{"formula": "BiSbSe2Te", "sg": "R3m, No. 160", "xc": "DFT-LDA", "bulk modulus B [GPa]": 47, "expt.": "BiSbSe2Te (alloy, R-3m): bulk modulus 46.5 GPa (high-pressure X-ray diffraction)"}
{"formula": "AlCo", "sg": "C2/m, No. 12", "xc": "r2SCAN meta-GGA", "density of electronic states g(E) within roughly 0.2 eV on either side of the Fermi level [states/eV per atom]": 0.588, "mean magnitude of the group velocity on the Fermi surface [10⁵ m/s]": 2.981, "spin polarisation of the electronic states near the Fermi level [%]": -28.07, "maximum atom-resolved spin moment [μ_B]": 0.906}
{"formula": "CuMgO3", "sg": "R-3, No. 148", "case": "(0001)-oriented surface, 13.7 Å thin film", "xc": "DFT (PBE)", "vacuum work function [eV]": 7.1}
{"formula": "2H beta-GaSe", "case": "2D sheet, 3 monolayers", "xc": "HSE06 hybrid DFT", "ionization energy [eV]": 5.8, "expt.": "GaSe (phase not stated): ionisation energy 5.4 eV"}
{"formula": "O20RuTiV4W2", "sg": "Pm, No. 6", "xc": "r2SCAN meta-GGA", "energy relative to the composition-weighted average of RuV2WO10 and TiV2WO10 in their Pmn21 forms [meV per atom]": -5.122}
{"formula": "ordered Ga0.8Al0.2P", "sg": "I-4, No. 82", "case": "(100)-oriented surface, 8.7 Å thin film", "xc": "DFT (PBE)", "conduction band minimum below the vacuum level [eV]": 3.4}
{"formula": "NbO10P2Ta", "sg": "P4mm, No. 99", "xc": "DFT (PBEsol)", "formation enthalpy [eV/atom]": -2.6}
{"formula": "CdSb", "sg": "Pbca, No. 61", "case": "(001)-oriented surface, 8.5 Å thin film", "xc": "DFT (PBEsol)", "conduction band minimum below the vacuum level [eV]": 3.8}